Computed values

Task: estimate the DFT-r2SCAN result for Tb5Ru2O12 in C2/m, No. 12 (remark: 4f moments left out).
Answer: net magnetization 0.00 μ_B/atom

Q: What does r2SCAN+rVV10 give for LaGaTe2 in P21/m, No. 11?
A: The average volume per atom is 29.4 Å3/atom.

Task: estimate the DFT-HSE06 result for AgIn2SbTe2 in I-4m2, No. 119 (temperature: 100).
Answer: κ_L along the highest-κ_L direction (BTE, HSE06, 100 K) 14.03 W/m-K, directionally averaged lattice thermal conductivity κ_L of the isotopically pure crystal at 100 K from the HSE06 phonon BTE 12.29 W/m-K, τ_4ph⁻¹/τ_tot⁻¹ for heat-carrying phonons at T = 100 K (HSE06, Boltzmann equation) 9.9 %, phonon MFP at 50% of cumulative κ_L at 100 K from the HSE06 Boltzmann transport equation 377.9 nm, HSE06 lattice thermal conductivity in the a direction at 100 K from the phonon BTE 14.03 W/m-K and lattice thermal conductivity along the b axis at 100 K from the Boltzmann transport equation with HSE06 14.03 W/m-K

Q: What does Boltzmann equation in r2SCAN+rVV10, with Pd's mass set to 72.6 give for Ca2Pd3O8 in C2/m, No. 12 (temperature: 300, mass of: Pd, mass: 72.6)?
A: The r2SCAN Boltzmann-transport lattice thermal conductivity κ_lat at 300 K, averaged over x, y and z, with the mass of one element artificially changed is 18.15 W/m-K, the maximum directional κ_L at 300 K from the r2SCAN phonon Boltzmann transport equation with one element's mass modified is 21.17 W/m-K, the lowest directional κ_L at 300 K (r2SCAN, phonon BTE, mass of one element altered) is 12.28 W/m-K, the lattice thermal conductivity anisotropy κ_max/κ_min at 300 K with one element's mass changed (BTE, r2SCAN) is 1.72, the isotopically pure average lattice thermal conductivity at 300 K (r2SCAN, BTE, one element's mass changed) is 18.49 W/m-K and the mean phonon Γ/ω at 300 K (r2SCAN BTE, atomic mass of one species altered) is 0.70 %.

Task: estimate the DFT-r2SCAN result for orthorhombic perovskite SrTcO3 in Pnma, No. 62.
Answer: maximum local moment m_max 1.49 Bohr magnetons, saturation magnetisation μ_0M_s 0.00 T and energy change from FM to the most stable non-FM ordering -349 meV per magnetic atom
Experimentally, it has an ordered moment of 1.9 μB (perovskite, powder, for Tc, earlier experiment).

Task: estimate the AMSET without the carriers' screening of phonons (r2SCAN's bands fitted to HSE06's, with spin-orbit coupling) result for ordered Hg0.25Cd0.75S in Pmn21, No. 31.
Answer: AMSET-calculated hole mobility μ_h at 600 K 5 cm² V⁻¹ s⁻¹, AMSET power factor S²σ at optimal hole doping at 600 K 9.4 μW/(cm K²), p-type Seebeck coefficient S (10¹⁹ cm⁻³, 600 K, AMSET) 479 μV K⁻¹, ZT_max (p-type, T = 600 K, κ_ph assumed) 0.41, second-best-axis μ_p at 600 K computed with AMSET 5 cm² V⁻¹ s⁻¹ and polar optical phonon scattering rate of holes in the pure crystal at 600 K 296.1 per ps

Task: estimate the DFT-r2SCAN result for defect chalcopyrite CdGa2Te4 in I-4 (temperature: 300).
Answer: phonon thermal conductivity κ_ph in the direction where it is highest, from the Boltzmann equation with r2SCAN at 300 K 3.96 W/m-K, mean κ_lat at 300 K with no phonon–isotope scattering (r2SCAN phonon BTE) 3.61 W/m-K, four-phonon contribution to the total scattering rate of heat-carrying phonons at 300 K (BTE, r2SCAN) 9.9 %, phonon mean free path at 50% cumulative lattice thermal conductivity at 300 K (BTE, r2SCAN) 89.4 nm, κ_lat along the a axis at 300 K from the phonon Boltzmann equation in r2SCAN 3.36 W/m-K and r2SCAN lattice thermal conductivity κ_L in the b direction at 300 K from the phonon Boltzmann equation 3.36 W/m-K

Q: What does r2SCAN with the gap of HSE06, with independent particles give for Ga2SiTe in I-42d, No. 122?
A: The film k at 248 nm is 3.11 and the film RI at 248 nm is 2.30.

Q: What does r2SCAN with the gap of HSE06, with independent particles give for CaLa4Si3O13 in P63?
A: The film k at 193 nm is 0.01 and the film RI at 193 nm is 2.22.

Q: What does DFT-r2SCAN give for Pu2C3-type Th2C3?
A: The modulus of elasticity in shear is 87 GPa and the E-modulus is 219 GPa.

Q: What does DFT-r2SCAN give for AgCd2AlS4 in I-42m?
A: The average volume per atom is 23.2 Å3/atom.

Task: estimate the DFT-r2SCAN result for a (010)-oriented Y3Pt surface in Pnma, No. 62.
Answer: work function Φ 2.89 eV